According to DFT-r2SCAN, InHf4N3 in P63/mmc has a volume of 14 Å³/atom.
According to DFT-r2SCAN, Li4Sn3 in Immm has a volume of 20 Å³/atom.
At the DFT-r2SCAN level, HfTi4N4 in C2/m shows a volume of 11 Å³/atom.
At the DFT-r2SCAN level, potassium dicyanamide in P21/c shows a volume of 15 Å³/atom. As measured, KC2N3 (P21/c) has a volume of 17.37 Å³/atom (diffraction).
According to DFT-r2SCAN, Ag4Mo5O17 in P-1 has a volume of 14 Å³/atom.
At the DFT-r2SCAN level, Ta5W in C2/m shows a volume of 18 Å³/atom.
According to r2SCAN+rVV10, CdGaSbTe in R3m has a volume of 31 Å³/atom.
According to DFT-r2SCAN, Nb2CuAl3 in R-3m has a volume of 15 Å³/atom.
According to DFT-r2SCAN, Sr8Bi4OF2 in I4/mmm has a volume of 30 Å³/atom.
At the r2SCAN+rVV10 level, LaSeS in P21/c shows a volume of 24 Å³/atom.
At the DFT-r2SCAN level, FeCo5 in Cmmm shows a volume of 11 Å³/atom.
At the DFT-r2SCAN level, CaCu4Al8 in I4/mmm shows a volume of 15 Å³/atom.
At the DFT-r2SCAN level, SrNi2P2 in Immm shows a volume of 16 Å³/atom.
According to r2SCAN+rVV10, BiCuP2Se6 in R-3 has a volume of 25 Å³/atom. As measured, BiCuP2Se6 (P-31c) has a volume of 24.57 Å³/atom (293 K, diffraction).
At the DFT-r2SCAN level, lanthanum copper oxyselenide in P4/nmm shows a volume of 18 Å³/atom. In the lab, it shows a volume of 18.19 Å³/atom (diffraction).
According to r2SCAN+rVV10, TlAgCdTe3 in Cm has a volume of 35 Å³/atom.
According to r2SCAN+rVV10, CePtZn in Pnma has a volume of 20 Å³/atom.
At the DFT-r2SCAN level, HfCuSi in Pnma shows a volume of 15 Å³/atom.
At the DFT-r2SCAN level, Tl3P11 in Cm shows a volume of 25 Å³/atom.
According to r2SCAN+rVV10, NbNi2Al5 in I4/mmm has a volume of 14 Å³/atom.
According to r2SCAN+D4, CdSiN2 in Pna21 has a volume of 12 Å³/atom.
At the r2SCAN+rVV10 level, cobalt antimony sulfide in P213 shows a volume of 16 Å³/atom. In experiments on CoSbS (Pmn21), the volume is 17.15 Å³/atom (diffraction).
According to r2SCAN+rVV10, Th3Bi2As in P-3m1 has a volume of 31 Å³/atom.
According to DFT-r2SCAN, RbSr2BiO5 in Immm has a volume of 17 Å³/atom.